First-principles data

In the lab, VO (Fm-3m) shows a volume of 8.74 Å³/atom (diffraction). When hexagonal VO (vanadium oxide) [P63/mmc] is calculated with r2SCAN, the volume is 10 Å³ per atom.
We ran r²SCAN+rVV10 on hexagonal Li2Ir intermetallic [P6/mmm] and found that its volume is 13 Å³ per atom.
We ran HSE06 on rhombohedral ZrTiRu2Rh2Al2 [R-3m] and found that its volume is 14 Å³ per atom.
We ran B3LYP on Hg3AlSn2F9 [C2/m] and found that its volume is 23 Å³ per atom.
When cubic Li2MgSi (lithium magnesium silicide) [F-43m] is calculated with r2SCAN, the volume is 16 Å³ per atom.
We ran r2SCAN on LiCu2Mn6Te9 [Pmmn] and found that its volume is 28 Å³ per atom.
Experimentally, CuAlO2 (R-3m) has a volume of 10.04 Å³/atom (diffraction). We ran r²SCANh on delafossite CuAlO2 [R-3m] and found that its volume is 10 Å³ per atom.
We ran r2SCAN on triclinic SrLaZnTl intermetallic [P-1] and found that its volume is 32 Å³ per atom.
We ran r²SCAN+rVV10 on hexagonal Cs3NaZr2Te3I6 [P63/mmc] and found that its volume is 41 Å³ per atom.
When Li2Ni9Ga6Ge2 [R-3m] is calculated with r2SCAN, the volume is 13 Å³ per atom.
We ran r2SCAN on cubic ScTaRu2 intermetallic [Fm-3m] and found that its volume is 16 Å³ per atom.
When tetragonal LiRhPdSb (lithium rhodium palladium antimonide) [P4/nmm] is calculated with r2SCAN, the volume is 15 Å³ per atom.
When monoclinic Sc4Mo5C9 (scandium molybdenum carbide) [C2/m] is calculated with r2SCAN, the volume is 11 Å³ per atom.
We ran r2SCAN on tetragonal LiBe4 intermetallic [I4/m] and found that its volume is 9 Å³ per atom.
When tetragonal Zr5ReOs4 intermetallic [P4/mmm] (no spin) is calculated with r2SCAN, the volume is 18 Å³ per atom.
We ran r2SCAN on cubic Tl4PbBi3 intermetallic [Im-3m] and found that its volume is 31 Å³ per atom.